DFT results

PBE predicts that B2 TiRu (space group Pm-3m) has a cell parameter a of 3.081 Å, a density of 8.460 g/cm3 and a mean nearest-neighbor separation of 2.668 Å. Experiment gives it a = 3.07 Å (B2). vdW-DF gives Cd1 Ge2 Mg1 O6 (space group R3, no. 146) (with the lattice vectors of MgCdSn₂O₆) a calculated lowest direct band-gap energy E_dir of 1.258 eV. PBEsol gives Co2 Ni1 Pt1 (space group C2/m, no. 12) an average volume per atom of 12 Å3/atom. PBEsol gives RbMnSb (space group P4/nmm) (+3% biaxial strain in the (001) plane) a maximum site-projected spin moment of 3.834 μ_B and an avg. in-plane stress (+ = tension) of 1.286 GPa. Experiment gives unstrained RbMnSb (P4/nmm) an ordered moment of 4.22 μB (powder, for Mn, 9.9 K, neutron diffraction).